We ran GGA-PBEsol on In6P5As (#21) (+3% biaxial strain in the (001) plane) (remark: doubtful: the gap is so narrow that the bands may be crossed or inverted) and found that its calculated minimum direct energy gap is 0.065 eV.
We ran r²SCAN on Hf3TiO8 (I-42m) and found that its reciprocal of the direction-averaged inverse hole effective mass is 1.631 m_0.
We ran HSEsol on Cs4TiSnCl12 (#123) (at 1 GPa) and found that its calculated minimum direct energy gap is 3.642 eV.
When ScCuS2 (P3m1) (-0.8% uniaxial strain along [0001]) is calculated with r²SCAN, the calculated band gap Eg is 1.15 eV. In experiments on unstrained ScCuS2 (P3m1), the band gap is 2.05 eV (powder, diffuse reflection spectroscopy).
When CuInSe2 (P3m1) (-1% biaxial strain in the (0001) plane) is calculated with GGA-PBEsol, the εzz (z normal to the (0001) plane) is 0.676 %.
When NbMo (Cmmm) (-1% biaxial strain in the (001) plane) is calculated with SCAN, the average volume per atom is 16.4 Å^3/atom.
When NiO (#129) is calculated with rVV10, the magnetic moment per atom is 0.16 μ_B/atom.
When alpha-Hg2MoO4 is calculated with HSE06@PBE, the calculated minimum direct energy gap is 2.688 eV.
We ran r²SCAN on β-HGaO2 (Pmn21) (+1% biaxial strain in the (001) plane) and found that its largest Ga–ligand distance in the first coordination shell is 2.128 angstrom and its εzz (z normal to the (001) plane) is -0.626 %.
We ran MACE-MPA-0 (machine-learned potential) on SrPbHf2Se6 (#38) (remark: without LO-TO splitting) and found that its highest Γ-point phonon frequency is 218 1/cm.
When an isolated sheet of ordered ZrS0.25Se1.75 (+3% biaxial strain in its plane) is calculated with HSE06@PBE, the calculated minimum direct energy gap is 1.838 eV.
When SnSi3 (P3m1) (on the lattice of GeSi3) is calculated with GFN1-xTB (tight binding), the single-crystal elastic constant C11 is 145.9 GPa, the single-crystal elastic constant C12 is 86.83 GPa, the single-crystal elastic constant C13 is 75.04 GPa, the single-crystal elastic constant C33 is 184.9 GPa and the single-crystal elastic constant C44 is -9.08 GPa.
We ran LDA on InGa5N6 (#8) and found that its calculated minimum direct energy gap is 1.329 eV.
We ran GGA-PBE on TiNbMo4 (#10) and found that its mean density of states in a window of roughly ±0.2 eV centred on EF is 0.777 states/eV per atom.
When filled skutterudite LaFe4P12 (+1.5% biaxial strain in the (001) plane) is calculated with MACE-MPA-0 (machine-learned potential), the average volume per atom is 14.4 Å^3/atom. Experiment gives unstrained LaFe4P12 (Im-3) a volume of 14.13 Å³/atom (diffraction).
We ran GGA-PBE on HfGeO4 (#65) and found that its average electron effective mass is 0.32 m_0.
When InBGe (#194) is calculated with r²SCAN+SOC (remark: doubtful), the mean density of states in a window of roughly ±0.2 eV centred on EF is 0.185 states/eV per atom.
When Li2TaNbS6 (R3) (-2% biaxial strain in the (0001) plane) is calculated with GGA-PBE, the εzz (z normal to the (0001) plane) is 1.500 %.
When Hg2PCl (R3m) is calculated with GGA-PBE, the mass per unit volume is 6.425 g/cm³, the average nearest-neighbor distance is 2.581 angstrom, the lattice constant a is 4.376 angstrom, the lattice constant c is 21.86 angstrom and the average of the 4 shortest interatomic distances from the P site is 2.518 angstrom.
When Cs2AuBiBr6 (P4/mmm) is calculated with WC (remark: doubtful), the mean density of states in a window of roughly ±0.2 eV centred on EF is 0.144 states/eV per atom.
We ran PBE+D3(BJ) on SnPt3Se8 (#12) (+1% biaxial strain in the (100) plane) and found that its largest Se–ligand distance in the first coordination shell is 2.724 angstrom and its εzz (z normal to the (100) plane) is -1.602 %.
When Ca3Cu2O4Cl2 (#139) (-2.4% uniaxial strain along [001]) is calculated with r²SCAN, the average transverse strain is 0.263 %.
When ordered Zr0.5Hf0.5Si (#47) (on the lattice of ZrTaSi2) is calculated with GGA-PBEsol, the calculated band gap Eg is 0.00 eV.
We ran PET-MAD-S 1.6 (machine-learned potential) on ordered GeS0.75Se0.25 (#166) and found that its arithmetic mean of the Voigt and Reuss shear moduli is 36.18 GPa, its E_Hill is 89.56 GPa, its single-crystal elastic constant C11 is 102.6 GPa, its single-crystal elastic constant C12 is 26.16 GPa, its single-crystal elastic constant C13 is 41.82 GPa and its single-crystal elastic constant C33 is 87.18 GPa.